Computed values

Compound & Symmetry & System & experimental value & Method & Remark & Result \\
\hline
PtS₂ & P-3m1 & uniaxial strain ε = -1.6% along [1-100] & - & PBE+D3(BJ) & - & minimum optical phonon frequency ω_min at the Γ point (imaginary modes negative) 292.4 cm^-1 \\
Cs₂LiMnC₆N₆ & Fm-3m & uniaxial strain ε = -1% along [110] & - & DFT-PBE & - & maximum site-projected spin moment 1.802 Bohr magnetons; energy relative to the unstrained structure 0.078 meV atom⁻¹; uniaxial stress (tension positive) -0.112 GPa \\
FePdPtNi & Pmmm & - & - & PET-OMat-S (machine-learned potential) & - & atomic volume 14 Å3/atom \\
BaMgF₄ & R-3m & - & - & DFT-PBE & - & formation energy from the elements -3.5 eV per atom \\
SbB₇N₈ & Amm2 & - & - & GFN1-xTB (tight binding) & - & N(E) within ~0.4 eV of EF 0.229 states/eV per atom \\
MgNiCr₄O₈ & F-43m & - & - & rigid-ion Morse (force field) & - & bulk modulus B 188 GPa \\
ordered ScIn₀.₅Ga₀.₅O₃ & R3 & under biaxial strain of +0.5% in the (0001) plane & - & PW91 & - & average electron effective mass 0.43 mₑ \\
ordered Ti₀.₅Zr₀.₅N & P4/mmm & - & - & PET-MAD-S 1.6 (machine-learned potential) & without LO-TO splitting & highest phonon wavenumber at q = 0 (without LO–TO splitting) 541 cm^-1 \\
ordered Na₀.₇₅Li₀.₂₅S & P-3m1 & under biaxial strain of -1.2% in the (0001) plane & - & HSE06@PBE & - & calculated lowest direct band-gap energy E_dir 2.353 eV \\
LaLuO3 & I4/mcm & - & - & SevenNet-0 (machine-learned potential) & - & atomic volume 15 Å3/atom \\
KNi₂PBr & I4mm & P = 2 GPa & - & WC & - & atomic volume 18 Å3/atom \\
ordered Mg₀.₂₅Cd₀.₂₅Zn₀.₅S & Pm & - & - & MACE-MPA-0+D3(BJ) (machine-learned potential) & - & minimum optical phonon frequency ω_min at the Γ point (imaginary modes negative) 48.48 cm^-1 \\
GeCrTe₃ & R-3 & under biaxial strain of +1% in the (0001) plane & - & SevenNet-l3i5+D3(BJ) (machine-learned potential) & - & energy relative to the unstrained structure 1.246 meV atom⁻¹; half-trace of the in-plane stress tensor (compression negative) 0.727 GPa \\
PtBi & P6₃/mmc & at the lattice parameters of PtSn & - & DFT-r2SCAN & - & mean NN distance 2.748 Å; average Bi-site bond length (6 nearest neighbors) 2.755 Å \\
ordered Ge₀.₂₅Si₀.₇₅O₂ & P321 & under biaxial strain of +2% in the (0001) plane & - & DFT-PBEsol & - & unit-cell parameter a 5.168 Å; c lattice constant 17.54 Å; calculated density 2.332 g/cm³; mean NN distance 1.636 Å; min. O–1NN distance 1.619 Å; ε⊥ (normal to the (0001) plane) -0.483 % \\
RbLaS₂ & R-3m & under biaxial strain of -2.4% in the (10-10) plane & - & DFT-r2SCAN & - & minimum optical phonon frequency ω_min at the Γ point (imaginary modes negative) 75.70 cm^-1; orientationally averaged electronic relative permittivity εr,∞ 4.386; long-wavelength index of refraction (isotropic average) 2.094 \\
YTaO₄ & P-4m2 & - & YTaO4 (P2/c): volume 12.22 Å³/atom (diffraction) & DFT (LDA) & - & atomic volume 11 Å3/atom \\
PtNi₃Al₄ & P4/mmm & strained +5.4% in shear between [001] and [110] & - & DFT-r2SCAN & - & N(E) within ~0.2 eV of EF 0.392 states/eV per atom; energy relative to the unstrained structure 12.84 meV atom⁻¹; τ_shear 6.382 GPa \\
CaSn & Cmcm & uniaxial strain ε = -2% along [001] & - & WC & - & N(E) within ~0.2 eV of EF 0.463 states/eV per atom; energy relative to the unstrained structure 2.471 meV atom⁻¹; uniaxial stress (tension positive) -1.470 GPa \\
ordered MgGe₀.₅Sn₀.₅O₃ & Cc & under biaxial strain of +1% in the (100) plane & - & DFT-r2SCAN & - & direction-averaged hole mass mh (harmonic mean) 5.067 mₑ; energy relative to the unstrained structure 0.950 meV atom⁻¹; half-trace of the in-plane stress tensor (compression negative) 1.510 GPa \\
PtPdGeSi & P2₁/m & - & - & DFT-r2SCAN & - & N(E) within ~0.2 eV of EF 0.273 states/eV per atom \\
PdNi₂Si₃ & P4mm & - & - & DFT (LDA) & - & unit-cell parameter a 3.176 Å; c lattice constant 14.34 Å; calculated density 7.072 g/cm³; mean NN distance 2.315 Å; min. Pd–1NN distance 2.400 Å; largest Pd–ligand distance in the first coordination shell 2.760 Å \\
MnTe & P6₃/mmc & - & - & WC & - & magnetization M 0.0 μB per atom \\
ordered In₀.₆₂₅Ga₀.₃₇₅N & P-4 & - & - & GFN1-xTB (tight binding) & - & bulk modulus B 85 GPa \\